Calculated properties

r2SCAN predicts that RbNaMgO2 (C2/c, #15) ((001) in-plane biaxial strain of +3%) has a mean atomic volume of 16 Å^3/atom.
PET-MAD-S 1.6 (machine-learned potential) predicts that SiO2 (silica) (C2221, #20) (+1.5% [001] uniaxial strain) has a mean atomic volume of 15 Å^3/atom. Experiment gives unstrained SiO2 (C2221) a volume of 15.08 Å³/atom (diffraction).